{"formula": "Ba2CdP2", "sg": "Cmc21, no. 36", "xc": "r2SCAN+rVV10", "volume [Å³ per atom]": 30.2}
{"formula": "Pd2Cu2Zn3Sn", "sg": "R-3m, no. 166", "xc": "GGA-PBEsol", "volume [Å³ per atom]": 14.2}
{"formula": "Zr7Ga", "sg": "C2/c", "xc": "r²SCAN", "volume [Å³ per atom]": 22.1}
{"formula": "CsZnAs", "sg": "C2/m", "xc": "r2SCAN+rVV10", "volume [Å³ per atom]": 32.0}
{"formula": "Ta2NbSe2", "sg": "I4/mmm, no. 139", "xc": "vdW-DF3-opt2", "volume [Å³ per atom]": 19.4}
{"formula": "RuB8O6", "sg": "P-3, no. 147", "xc": "r²SCAN", "volume [Å³ per atom]": 11.3}
{"formula": "Au2ZrAl", "sg": "Fm-3m, no. 225", "xc": "r²SCAN", "volume [Å³ per atom]": 18.1}
{"formula": "LaIr2Ge2", "sg": "P4/nmm, no. 129", "xc": "r²SCAN", "volume [Å³ per atom]": 18.7}
{"formula": "AlGeTe", "sg": "R-3m, no. 166", "xc": "vdW-DF3-opt2", "volume [Å³ per atom]": 28.3}
{"formula": "ZrNb2B2", "sg": "P4/mbm, no. 127", "xc": "r²SCAN", "volume [Å³ per atom]": 13.3}
{"formula": "Mg3Ru2Ge", "sg": "Fd-3m, no. 227", "xc": "r²SCAN", "volume [Å³ per atom]": 16.7}
{"formula": "LiSiBO4", "sg": "R-3", "xc": "r2SCAN+rVV10", "volume [Å³ per atom]": 15.6, "experimental value": "LiSiBO4 (I-4): volume = 9.29 Å³/atom (diffraction)"}
{"formula": "cupric fluoride", "sg": "P21/c, no. 14", "xc": "r²SCAN", "volume [Å³ per atom]": 11.2}
{"formula": "Nb2O4(TeO3)", "sg": "P212121, no. 19", "xc": "r2SCAN+D4", "volume [Å³ per atom]": 13.4}
{"formula": "BaAlSi3", "sg": "I4mm, no. 107", "xc": "r²SCAN", "volume [Å³ per atom]": 21.5}
{"formula": "Ba2BiInO6", "sg": "Fm-3m", "xc": "rev-vdW-DF2", "volume [Å³ per atom]": 15.4}